Formula; Space group; Case; measured; Functional; Remark; Result
MnFe2Ni; I4/mmm; -; -; PET-OMat-S (machine-learned potential); -; volume per atom 11.3 Å3/atom
MnZn2WO6; R3; neutral F interstitial, 40-atom cell, from the pure elements; -; WC; "not the ground state; doubtful: it includes the strain energy of another functional's geometry"; E_form -1.60 eV
LaCoNi; #187; neutral interstitial Co, 24-atom simulation cell; -; DFT-PBEsol; -; "spin polarization near the Fermi level -4.42 %; total magnetization of the cell 0.683 Bohr magnetons; largest atomic spin magnetic moment 0.305 Bohr magnetons"
Cu2ZnSnO4; Pmm2; Mg substituting for Cu (site 1 of 2), 1 in 8; -; DFT (LDA); doubtful: it includes the strain energy of another functional's geometry; substitutional energy -4.16 eV
Hf5SSe9; P3m1; neutral O interstitial, 45-atom cell, from the pure elements; -; MACE-MPA-0+D3(BJ) (machine-learned potential); -; E_form -2.07 eV
Na3BrI2; #139; (110) face, d_slab = 12.6 Å; -; hybrid DFT (HSE06); -; valence band maximum below the vacuum level 6.75 eV
Ni2In-type MnCoGe; -; Ga substitutional on Ge, site fraction 1/12; -; hybrid DFT (HSE06); -; "density of electronic states g(E) within roughly 0.4 eV on either side of the Fermi level 0.287 states/eV per atom; spin polarization near the Fermi level -27.22 %; total magnetization of the cell 56.57 Bohr magnetons; largest atomic spin magnetic moment 3.908 Bohr magnetons"
ScHfN2; #194; O substitutional on N, site fraction 1/16; -; r²SCAN+D3(BJ); -; substitutional energy -1.65 eV
scandium(III) telluride; #148; (11-20) face, d_slab = 10.6 Å; -; EV93; -; valence band maximum below the vacuum level 5.18 eV
ThNp3O4Se4; #107; -; -; MACE-MPA-0 (machine-learned potential); -; formation energy -2.42 eV atom⁻¹
NaRa2O6At; Fm-3m; neutral Cu interstitial, 30-atom cell, from the pure elements; -; DFT-PBEsol; -; E_form 2.42 eV
chalcopyrite MgSiP2; I-42d; Be substituting for Mg, 1 in 10; undoped MgSiP2 (chalcopyrite, I-42d): band gap 2.34 eV (UV-vis-NIR transmittance); hybrid DFT (HSE06); -; "calculated largest E_g near the Fermi energy 2.048 eV; calculated E_gap (HOMO-LUMO) 2.048 eV"
Tl2PdHgCl6; #12; (100) face, d_slab = 10.3 Å; -; HSE12s; -; valence band maximum below the vacuum level 7.12 eV
In4NAs3; #4; Fe substitutional on In (site 2 of 4), site fraction 1/16; -; r²SCAN+rVV10; doubtful: the moment doesn't fit the electron count, so bands are partly filled on this k-mesh; calculated E_gap (HOMO-LUMO) 0.000 eV
Ti4TaAl5; #10; (110) face, d_slab = 7.7 Å; -; DFT (r2SCAN); -; surface energy γ 2.20 J/m²
body-centered tetragonal indium; -; -; volume 26.02 Å³/atom (diffraction); DFT-PBEsol; -; volume per atom 25.5 Å3/atom
Na2PdCl6; R-3; sheet, 4 layers; -; TASK; -; valence band maximum below the vacuum level 8.23 eV
Al3GaS4F4; P3m1; -; -; PET-MAD-S 1.6+D3(BJ) (machine-learned potential); -; formation energy -2.12 eV atom⁻¹
GdCoB2; #9; -; -; PET-OMat-S (machine-learned potential); -; Θ_D (elastic) 366.6 K
In3AsSSe2; #31; (100) face, d_slab = 4.1 Å; -; DFT (r2SCAN); -; surface energy γ 0.36 J/m²
BaNiCu2; R-3m; Zn substituting for Cu, 1 in 16; -; PBEsol+DMFT; -; "largest long-lived d-shell local moment in the paramagnetic state 0.127 Bohr magnetons; largest instantaneous d-electron local moment 0.942 Bohr magnetons"
cobalt chromite; #141; Ga substitutional on Co, site fraction 1/4; undoped CoCr2O4 (Fd-3m): band gap 2.5 eV (single crystal, 10 K, optical conductivity onset from reflectivity); DFT (r2SCAN); -; calculated largest E_g near the Fermi energy 0.926 eV
uranium nitride chloride; #129; -; -; HSE12; -; largest atomic spin magnetic moment 1.582 Bohr magnetons
Pd8As2P; #12; -; -; DFT (r2SCAN); -; formation energy -0.41 eV atom⁻¹